Computed values

DFT-r2SCAN gives SmRu₂Al₁₀ (space group Cmcm, No. 63) a ΔEf of -0.57 eV/atom. DFT-r2SCAN predicts that HoRh3B (space group Pm-3m) (remark: 4f moments left out; the magnetic order is undecided) has a max. atomic moment of 0.17 μB, a volume magnetization μ0M of 0.08 T, a Fermi-level spin polarization magnitude of 4 % and an energy by which FM order is favored over the best competing order of 2 meV per magnetic atom. DFT-r2SCAN predicts that CaBi₂TeSe₃ (space group Pnma, No. 62) has a computed minimum vertical gap between the valence and conduction bands of 1.35 eV. DFT-r2SCAN gives TaMn (space group Pm3̄m, No. 221) a density of 13.87 g/cm3, a cohesive energy of 5.72 eV/atom and a total DOS at the Fermi energy of 0.216 per eV per atom. DFT-HSE06 predicts that Be₃WMo₂N₆ (space group P6₃cm, No. 185) has a computed bandgap energy of 1.58 eV. r2SCAN+rVV10 predicts that Ga₂CrTe₄ (space group P3̄m1, No. 164) has a ΔEf of -0.38 eV/atom. DFT-r2SCAN predicts that a (0 0 1)-oriented surface of YAlB₄ (space group Pbam, No. 55) has a work function φ of 3.26 eV. r2SCAN+rVV10 predicts that In2GeS5 (space group P63/mmc) has a magnetic moment per atom of 0.00 μB per atom. PBE0 predicts that Ag₂CuF₆ (space group P2₁/c, No. 14) has a computed bandgap energy of 3.37 eV. DFT-r2SCAN predicts that TiGeO4 (space group I41/a) has a computed bandgap energy of 3.08 eV. DFT-r2SCAN predicts that AlMo₃N₅ (space group P3̄1m, No. 162) has a density of 6.98 g/cm3, an energy above the convex hull of competing phases of 103 meV per atom, a cohesive energy of 5.63 eV/atom and a total DOS at the Fermi energy of 0.10 per eV per atom. HSE06 fit to orders predicts that VPS3 (space group C2/m) (transition: Néel) has a Néel temperature in the mean-field approximation from a fit to HSE06 energies of magnetic configurations of 848 K, a Curie-Weiss temperature from HSE06 energy mapping of -918 K, a magnon bandwidth W from a fit to HSE06 energies of magnetic configurations of 143 meV and a spin-wave velocity (HSE06, total-energy mapping) of 56.3 km s⁻¹. DFT-r2SCAN gives ThMn₂B₂ (space group I4/mmm, No. 139) a compression modulus of 132 GPa. r2SCAN+rVV10 predicts that Mn₂Sc₂S₅ (space group P4̄m2, No. 115) has a ΔEf of -1.71 eV/atom. DFT-r2SCAN predicts that CaBi₂SiO₆ (space group Cmc2₁, No. 36) has an atomic volume of 14.4 Å^3/atom. As measured, NaBrO3 (P213) has an optical gap of 4.85 eV (single crystal, fundamental absorption, indirect transitions, optical absorption). DFT-r2SCAN predicts that sodium bromate (space group R3c, No. 161) has a computed bandgap energy of 4.44 eV. DFT-PBEsol predicts that PrCd3 (space group Fm-3m) has a compression modulus of 66 GPa. DFT-r2SCAN predicts that the (10-1) surface of AlPO4 (space group P21) has a specific surface energy of 0.70 J/m2. r2SCAN+U predicts that YNiO2 (space group C2/m) has a computed bandgap energy of 2.41 eV. DFT-r2SCAN gives a (1 3 1)-oriented surface of Sr₃VO₆ (space group Cmc2₁, No. 36) (remark: may be polar) a specific surface energy of 0.64 J/m2. DFT-r2SCAN gives a (1 1 0)-oriented surface of LiRh₂Al (space group Fm3̄m, No. 225) a specific surface energy of 1.93 J/m2. DFT-r2SCAN gives CoBe₂Si (space group Fm3̄m, No. 225) a magnetic moment per atom of 0.00 μB per atom. As measured, VCr2C2 (Cmcm) has a volume of 9.27 Å³/atom (diffraction). DFT-r2SCAN predicts that VCr2C2 (space group Cmcm) (no spin) has an atomic volume of 9.1 Å^3/atom. DFT-HSE06 gives Ag₃(HSeO₄)(SeO₄) (space group P1, No. 1) a computed minimum vertical gap between the valence and conduction bands of 2.85 eV.